Simulation summary

Li2BO (P-3m1); GGA-PBE; E_f -1.12 eV/atom
Dy2RhAg (P4/mmm); r²SCAN; E_f -0.65 eV/atom
Na2AcCmPo4 (P2/m); r²SCAN; E_f -1.32 eV/atom
Rb2InGaH4 (C2/m); r²SCAN; E_f -0.27 eV/atom
GdOF (P-62m); r²SCAN; E_f -3.95 eV/atom; vs experimental value: GdOF (R-3m): formation enthalpy = -1201 kJ/mol, or -4.148 eV/atom (powder, 298 K, oxide melt drop solution calorimetry)
MnFeF6 (P-1); r²SCAN; E_f -2.71 eV/atom
Nb9Se (P4/mmm); r2SCAN+rVV10; E_f -0.09 eV/atom
CsBF4 (I4_1/amd); r²SCAN; E_f -3.25 eV/atom; vs experimental value: CsBF4 (Pnma): formation enthalpy = -1887.8 kJ/mol, or -3.261 eV/atom (298 K)